Simulation summary

Within r2SCAN+D3(BJ)-ATM, BaBiSbO6 (#149) (same cell size and shape as BaBiAsO6) (remark: without LO-TO splitting) is found to have an ω_max(Γ) of 684 cm-1. Within DFT-PBEsol, TaMoSi2As2 (#99) (remark: without LO-TO splitting) is found to have an ω_max(Γ) of 437 cm-1. AsSeO (#139) was studied in DFT-PBEsol (remark: without LO-TO splitting), where its ω_max(Γ) equals 397 cm-1. Within PET-OMAD-S (machine-learned potential), LaRh2B2N (#139) (remark: without LO-TO splitting) is found to have an ω_max(Γ) of 1128 cm-1. CaLaIn4 (#44) (uniaxial [100] strain of -3%, laterally clamped) was studied in DFT-PBEsol (remark: without LO-TO splitting), where its ω_max(Γ) equals 170 cm-1. AgAuN4Te2 (#2) was studied in r2SCAN+D3(BJ) (remark: without LO-TO splitting), where its ω_max(Γ) equals 2399 cm-1. Ga7P3Bi2Sb2 (#160) was studied in DFT (r2SCAN) (remark: without LO-TO splitting), where its ω_max(Γ) equals 354 cm-1. Within DFT-PBEsol, SnSi4GeC4 (Cm) (remark: without LO-TO splitting) is found to have an ω_max(Γ) of 828 cm-1. Within DFT-PBEsol, LuTi2InC (#123) (remark: without LO-TO splitting) is found to have an ω_max(Γ) of 611 cm-1. tetragonal scheelite BiVO4 (+3% (110) biaxial strain, out-of-plane dimension fixed) was studied in DFT (r2SCAN) (remark: without LO-TO splitting), where its ω_max(Γ) equals 855 cm-1. When unstrained BiVO4 (C2/c) is measured, the highest zone-centre phonon is 831 cm⁻¹ (295 K, Raman scattering). Within DFT-PBEsol, VPd7 (I4/mmm) (+1% uniaxial strain along [110]) (remark: without LO-TO splitting) is found to have an ω_max(Γ) of 230 cm-1. Sn2Zn2Se3Te (#5) was studied in DFT-PBEsol (remark: without LO-TO splitting), where its ω_max(Γ) equals 205 cm-1. Within PET-OMAD-S (machine-learned potential), SrMgAg5 (#119) (+0.75% [001] uniaxial strain) (remark: without LO-TO splitting) is found to have an ω_max(Γ) of 268 cm-1. kesterite-type Ag2ZnGeS4 was studied in DFT (r2SCAN) (remark: without LO-TO splitting), where its ω_max(Γ) equals 373 cm-1. Within PBE0, cubic MnZrF6 (#225) (remark: without LO-TO splitting) is found to have an ω_max(Γ) of 644 cm-1. PbSi3CGe3 (Pmm2) (+3.6% biaxial strain in the (100) plane) was studied in DFT (r2SCAN) (remark: without LO-TO splitting), where its ω_max(Γ) equals 682 cm-1.